Ba2FeReO6 (I4/mmm): calculated and measured properties

Net moment
- expt.: 0.3 μB (saturation moment per atom, high-field magnetization)
- calculated, PBE+U: 0.3 μB/atom
- calculated, r2SCAN: 0.3 μB/atom
- calculated, r2SCAN+U: 0.3 μB/atom